Na2Sb4O7 (C2/c): theory against experiment

### Volume
| source | value | notes |
|---|---|---|
| r2SCAN meta-GGA | 18.34 Å³/atom | calculated |
| r2SCANh | 18.18 Å³/atom | calculated |
| lab | 17.61 Å³/atom | diffraction |

### Density
| source | value | notes |
|---|---|---|
| r2SCANh | 4.53 g/cm³ | calculated |
| r2SCAN meta-GGA | 4.49 g/cm³ | calculated |
| lab | 4.58 g/cm³ | - |